Computed values

1. PdNiCu<sub>4</sub> [P4/mmm, no. 123]: HSEsol+SOC calculated VBM–CBM gap 0.00 eV
2. Hf3Pd2Zn [P4mm]: PBEsol (remark: without LO-TO splitting) maximum zone-center phonon frequency (no LO-TO splitting) 188 1/cm
3. kesterite CZGS [I-4, no. 82], +1.5% isotropic strain within the (110) plane: r2SCAN (remark: without LO-TO splitting) maximum zone-center phonon frequency (no LO-TO splitting) 359 1/cm
4. ordered Mg<sub>0.25</sub>Cd<sub>0.25</sub>Zn<sub>0.5</sub>Se [Pmm2, no. 25]: PBEsol formation energy from the elements -0.77 eV/atom
5. MgHgZn2O4 [P3m1]: HSE06 calculated VBM–CBM gap 0.97 eV
6. MgZnSe2 [P-4m2], 1 + 1 superlattice: PET-OMAD-S (machine-learned potential) average κ<sub>L</sub> at 300 K 11.77 W/m·K, lattice thermal conductivity κ<sub>⊥</sub> (normal to c) at 300 K 12.40 W/m·K, c-axis lattice thermal conductivity at 300 K 10.50 W/m·K, average κ<sub>L</sub> at 300 K (isotopically pure) 12.29 W/m·K
7. sulphur (S) [Cmcm, no. 63]: TPSSh calculated VBM–CBM gap 1.99 eV; vs experimental value: S (native sulfur, Fddd): band gap = 2.6 eV (approximate)
8. CsRbZnSe [F-43m, no. 216]: WC lowest Γ-point phonon frequency excluding acoustic modes (imaginary reported as negative) 64.23 1/cm
9. ScZrTi<sub>2</sub>P<sub>2</sub> [I4mm, no. 107]: r2SCAN formation energy from the elements -1.27 eV/atom
10. carbon ditelluride (CTe<sub>2</sub>) [Pa-3, no. 205]: HSE06+D3 volume 39.7 Å³ per atom
11. ordered In<sub>0.5</sub>Al<sub>0.5</sub>S<sub>0.5</sub>Te<sub>0.5</sub> [Pm, no. 6]: PBEsol isotropic aggregate V<sub>S</sub> 1.927 km/s, θ<sub>D</sub> from the mean sound velocity 216.2 K
12. SrCaIn4O8 [F-43m], on the lattice of SrCaSc4O8: PBEsol (remark: without LO-TO splitting) maximum zone-center phonon frequency (no LO-TO splitting) 660 1/cm
13. In<sub>2</sub>MnMgF<sub>6</sub> [Fm-3m, no. 225]: r2SCAN formation energy from the elements -2.70 eV/atom
14. Ba<sub>2</sub>CaPbSe<sub>4</sub> [P2/m, no. 10]: HSE06 calculated VBM–CBM gap 2.76 eV
15. Zn<sub>6</sub>InSn [P-6m2, no. 187]: MACE-MPA-0 (machine-learned potential) formation energy from the elements 0.11 eV/atom
16. TiRh<sub>2</sub>Zn [Pmmm, no. 47]: HSE06 incompressibility 203 GPa
17. beta-V2N [P-31m]: rSCAN density of states within about 0.2 eV of the Fermi energy 0.524 states/eV per atom
18. TiNbMoSi [P4mm, no. 99]: r2SCAN+rVV10 volume 15.7 Å³ per atom
19. LaCoNiP<sub>2</sub> [I-4m2, no. 119]: PBEsol+SOC density of states within about 0.2 eV of the Fermi energy 0.876 states/eV per atom, largest on-site spin moment 0.657 μB, highest atom-resolved orbital moment m<sub>L</sub> in absolute value 0.051 μB
20. In<sub>6</sub>As<sub>5</sub>N [P31m, no. 157], +0.5% isotropic strain within the (10-10) plane: CHGNet 0.3.0+D3(BJ) (machine-learned potential) (remark: without LO-TO splitting) maximum zone-center phonon frequency (no LO-TO splitting) 344 1/cm
21. L12 PdCu<sub>3</sub> [Pm-3m, no. 221]: LAK calculated VBM–CBM gap 0.00 eV; vs experimental value: PdCu3 (Fm-3m): band gap = 0 eV (a metal, no gap)
22. ZnCrF<sub>6</sub> [R-3, no. 148], +2.4% [0001] uniaxial strain: MACE-MPA-0 (machine-learned potential) energy relative to the unstrained structure 1.503 meV atom⁻¹, σ (uniaxial, tension positive) 1.567 GPa
23. rubidium tetrafluoroaurate(III) (RbAuF<sub>4</sub>) [Immm, no. 71]: PBEsol volume 17.4 Å³ per atom; vs experimental value: RbAuF4 (I4/mcm): volume = 18.86 Å³/atom (diffraction)
24. TiNbSiC [P6<sub>3</sub>mc, no. 186]: r2SCAN intrinsic resistivity at 300 K 19.1 μΩ cm